First-principles data

compound  space group  system  method  volume [Å³/atom]  experiment
Zn2SSe  P3m1  +2% biaxial strain in the (0001) plane  PBEsol  21  -
half-Heusler NiLuSb  -  -  PBEsol  20  volume 20.04 Å³/atom (diffraction)